crystal; space group; system; observed; functional; calculated smallest direct gap [eV]
orthorhombic OsS2; Pnnm; -; -; DFT (LDA); 0.811
monoclinic HfSSe; P2_1/m; -; -; PBE+D3(BJ); 0.714
wurtzite CdSe; P63mc; (10-10) surface, 11.4 Å film; bulk CdSe (hexagonal, P63mc): band gap = 1.74 eV; HSE06+D3(BJ); 2.001
InAlPAs; Cc; -; -; HSE06@PBE; 2.018
fluorite CdF2; Fm-3m; -; smallest direct gap = 8.4 eV; HSE06@PBE; 5.615
3R-WS2; R3m; -; smallest direct gap = 2.06 eV (3R, 77 K, A exciton transition energy, exciton binding not added); r2SCAN+rVV10; 1.977
CaSO4; F-43m; (110) surface, 6.0 Å film; -; PBE0@PBE; 7.638
trigonal MgZnSe2(11-20) surface; P3m1; 8.3-Å-thick slab; -; HSE06+D4; 3.340